We ran DFT (r2SCAN) on HfSc4N5 (Immm) and found that its lattice constant a is 3.183 Å, its cell parameter along the b axis is 4.492 Å, its c lattice constant is 15.93 Å, its mass density is 6.246 g/cm3, its average nearest-neighbour interatomic distance is 2.231 Å and its shortest interatomic distance is 2.223 Å.
When SnGaBaSb3 (P21/m) is calculated with optB86b-vdW (remark: doubtful: it includes the strain energy of another functional's geometry), the E_form is -0.3 eV atom⁻¹.
We ran DFT (r2SCAN) on ordered Mg0.5Hg0.25Zn0.25S(100) (I-42m) (14.2 Å thick film) and found that its calculated lowest direct band-gap energy E_dir is 2.117 eV.
We ran DFT (r2SCAN) on Zn8Hf(110) (I4/mmm) (11.7 Å thick film) and found that its work function Φ is 4.3 eV.
We ran DFT (PBEsol) on the Cd_Li defect in AlLiK2P2 (Ibam) (1 out of 4) and found that its calculated widest band gap in the vicinity of the Fermi level is 1.407 eV and its calculated E_LUMO − E_HOMO is 0.000 eV.
When the Al_In defect in phi-In2Ag (x_Al = 25%) is calculated with r²SCAN+SOC, the density of states within about 0.4 eV of the Fermi energy is 0.357 states/eV per atom.
We ran DFT (LDA) on a neutral B-on-P antisite (site 2 of 6) in GaAlBP3 (P3m1) (48-atom cell, from the pure elements) (remark: doubtful: it includes the strain energy of another functional's geometry) and found that its defect formation energy is 3.0 eV.
We ran DFT (PBEsol) on the Zr_In defect in chalcopyrite InAgS2 (1 out of 8) (remark: doubtful) and found that its total magnetization of the cell is 0.186 Bohr magnetons and its largest on-site spin moment is 0.067 Bohr magnetons.
We ran DD-r²SCANH on the V_P^{0} defect (site 5 of 5) in Ba2P7Br (P21/m) (periodic cell with 40 atoms) (remark: doubtful) and found that its calculated widest band gap in the vicinity of the Fermi level is 1.209 eV.
When the Ga_Zn defect (4-fold site) in Zn3LaN3 (P63/mmc) (1 out of 18) is calculated with DFT (r2SCAN), the energy of substitution is 0.4 eV.
We ran PET-OMat-S (machine-learned potential) on Bi3Y4PS4 (I-42m) and found that its V/N is 24 Å3/atom.
When NbSiC2(100) (Pmn21) (9.5 Å thick film) is calculated with DFT (PBEsol), the work function Φ is 4.3 eV.
When the (11-20) surface of YNi2In (R-3m) (8.8 Å film) is calculated with DFT (r2SCAN), the density of states within about 0.2 eV of the Fermi energy is 0.789 states/eV per atom.
When the (11-20) surface of LiBaP (P63/mmc) (11.2 Å film) is calculated with hybrid DFT (HSE06), the surface energy is 0.8 J m-2.
We ran MACE-MPA-0 (machine-learned potential) on BaO6Br2 (C2/c) and found that its V/N is 20 Å3/atom. In the lab, it shows a volume of 17.99 Å³/atom (diffraction).
When Ag2AsS3(010) (Imm2) (5.7 Å thick film) is calculated with DFT (LDA), the work function Φ is 5.6 eV.
When a vanadium-for-Zn substitution in rock-salt ZnO (x_V = 3.7%) is calculated with r²SCANh, the total magnetization of the cell is 2.993 Bohr magnetons and the largest on-site spin moment is 2.571 Bohr magnetons.
When Cu6PdPt5 (P2/m) is calculated with HSE12s, the calculated E_g is 0.0 eV.
When the Lu_i^{0} defect in Rh7Lu4Ge6 (Im-3m) (34-atom supercell, referenced to the pure elements) is calculated with DFT (PBEsol), the defect formation energy is 4.2 eV.
We ran PET-MAD-S 1.6 (machine-learned potential) on AgScFr2Cl6 (Fm-3m) and found that its E_form is -2.1 eV atom⁻¹.
When the Pt_Pd defect in PdYMg2 (Cmcm) (1 out of 6) is calculated with DFT (LDA) (remark: doubtful: it includes the strain energy of another functional's geometry), the energy of substitution is -0.7 eV.
When Rh2HfLa(110) (P4/mmm) (4.6 Å thick film) is calculated with DFT (r2SCAN), the average nearest-neighbour interatomic distance is 2.696 Å, the slab thickness between the outermost nuclei is 2.790 Å and the shortest interatomic distance is 2.556 Å.
When CoFe7 (Fmmm) is calculated with DFT (PBEsol) (remark: doubtful), the density of states within about 0.4 eV of the Fermi energy is 1.435 states/eV per atom, the spin polarization near E_F is 4.10 % and the largest on-site spin moment is 1.232 Bohr magnetons.
When TiO2-II is calculated with DD-RSH-CAM, the calculated widest band gap in the vicinity of the Fermi level is 5.083 eV and the calculated E_LUMO − E_HOMO is 5.083 eV. When TiO2 (Pbcn) is measured, the band gap is 3.18 eV (powder, nanostructure, valence-loss EELS and UV-VIS diffuse reflectance).
We ran DFT (LDA) on the Li_W defect in orthorhombic WP2 (x_Li = 12.5%) and found that its density of states within about 0.4 eV of the Fermi energy is 0.257 states/eV per atom.
We ran DFT (PBEsol) on the Mn_Nb defect in monoclinic wolframite NbScO4 (1 out of 4) and found that its total magnetization of the cell is 2 Bohr magnetons and its largest on-site spin moment is 1.704 Bohr magnetons.
When the Ir_V^{0} defect in Ir2WV (P4/mmm) (32-atom supercell, referenced to the pure elements) is calculated with optB88-vdW (remark: doubtful: it includes the strain energy of another functional's geometry), the defect formation energy is 0.4 eV.
We ran SOGGA on Sr2AsBr (I41/amd) and found that its C33 is 49.15 GPa, its C44 is 15.04 GPa, its maximum phonon frequency at Γ (simulation cell) is 169.5 cm^-1, its ν (Hill average) is 0.231, its longitudinal acoustic velocity (polycrystalline average) is 3.726 km s⁻¹ and its isotropic aggregate V_S is 2.204 km s⁻¹.
When PtRh3Mn(010) (P21/m) (5.7 Å thick film) is calculated with DFT (r2SCAN) (remark: not the ground state; doubtful), the density of states within about 0.2 eV of the Fermi energy is 1.058 states/eV per atom, the spin polarization near E_F is 26.67 % and the largest on-site spin moment is 4.282 Bohr magnetons.
We ran hybrid DFT (HSE06) on a (001)-cut slab of Ga2Y4N (thickness: approx. 15 Å, indexing: ordered cell) and found that its work function Φ is 2.8 eV.
We ran MACE-MPA-0 (machine-learned potential) on Al6Fe6CuMn3 (C2) and found that its E_form is -0.2 eV atom⁻¹.
When ordered Ba0.5Sr0.5Tl2O2 (P2/m) is calculated with DFT (LDA) (remark: doubtful), the hole effective mass (harmonic mean over directions) is 0.596 m0.